crystal & space group & case & method & remark & result & experiment \\
\hline
Fe2Pt3Ni3 & Pmmm & neutral B interstitial, 32-atom cell & r2SCAN+rVV10 & - & average DOS within approximately ±0.4 eV of the Fermi level 0.625 states/eV per atom; spin polarization near the Fermi level -58.48 %; total spin moment per cell 39.6 μ_B; highest spin magnetic moment among all atomic sites 3.432 μ_B & - \\
Heusler VNi$_{2}$Al & - & - & r2SCAN & - & cell parameter a 5.748 angstrom; mass density 6.830 g/cm3; avg. NN distance r$_{NN}$ 2.489 angstrom; minimum atomic pair distance r$_{min}$ 2.489 angstrom & a = 5.8 Å \\
Cs2 H1 Pb1 Sb1 (0 1 0) surface & P2$_{1}$/m, monoclinic & t$_{film}$ = 7.0 Å & PET-MAD-S 1.6 (machine-learned potential) & - & specific surface energy 0.28 J m-2 & - \\
RbLiCl2 & P4/nmm & neutral Rb vacancy, 32-atom cell & r2SCAN & - & average outward displacement of the defect's nearest neighbors 0.026 angstrom; largest host-atom relaxation distance 0.139 angstrom & - \\
In1 Sb1 Se2 (11-20) surface & R-3m, rhombohedral & t$_{film}$ = 14.6 Å & r2SCAN+rVV10+SOC & - & calculated VBM–CBM gap 0.00 eV & - \\
Cr1 Ru4 Ti3 (1 1 0) surface & P4/mmm, tetragonal & t$_{film}$ = 10.7 Å & PBEsol & doubtful & magnetic moment per atom 0.10 μB per atom & - \\
Fe10 Si1 (1 0 0) surface & C2/m, monoclinic & t$_{film}$ = 5.0 Å & HSE06 & - & average DOS within approximately ±0.2 eV of the Fermi level 0.306 states/eV per atom; spin polarization near the Fermi level -6.67 %; highest spin magnetic moment among all atomic sites 3.263 μ_B & - \\
Bi1 Sb3 Te6 & C2, monoclinic & - & TM & - & average DOS within approximately ±0.4 eV of the Fermi level 0.585 states/eV per atom & - \\
In1 Sn1 Sr2 (1 1 0) surface & Fm-3m, cubic & t$_{film}$ = 8.5 Å & r2SCAN & - & calculated VBM–CBM gap 0.00 eV & - \\
S4 Se4 V1 W3 & P3m1, trigonal & neutral vacant selenium site (Va$_{\mathrm{Se}}$) (site 3 of 4), periodic cell with 36 atoms & r2SCAN+D3(BJ) & - & average outward displacement of the defect's nearest neighbors -0.091 angstrom; largest host-atom relaxation distance 0.101 angstrom & - \\
Na2 Ni1 O4 Sn1 & P2/m, monoclinic & neutral vacant sodium site (Va$_{\mathrm{Na}}$) (site 2 of 2), periodic cell with 32 atoms & HSE06 & - & calculated widest band gap in the vicinity of the Fermi level 2.280 eV; calculated HOMO-LUMO gap 0.000 eV; total spin moment per cell 7 μ_B; highest spin magnetic moment among all atomic sites 1.698 μ_B & - \\
Mo2SSe2Te & P3m1 & neutral Mo vacancy (next to 3 S and 3 Se), 24-atom cell, from the pure elements & LDA & doubtful: it includes the strain energy of another functional's geometry & defect formation enthalpy ΔH$_{f}$ 5.81 eV & - \\
Sr2AgCu3Sb4 & P-4m2 & - & TM & - & average DOS within approximately ±0.4 eV of the Fermi level 0.319 states/eV per atom & - \\
Hf2 P1 Se1 (11-20) surface & R3m, rhombohedral & t$_{film}$ = 7.2 Å & vdW-DF3-opt2 & - & electron work function 4.20 eV & - \\
K2 Se4 Sr1 Th1 & P2/m, monoclinic & - & RS-DDH & - & calculated widest band gap in the vicinity of the Fermi level 3.339 eV; calculated HOMO-LUMO gap 3.339 eV & - \\
Au7Ag5 & C2/m & - & r2SCAN & doubtful & average DOS within approximately ±0.4 eV of the Fermi level 0.237 states/eV per atom & - \\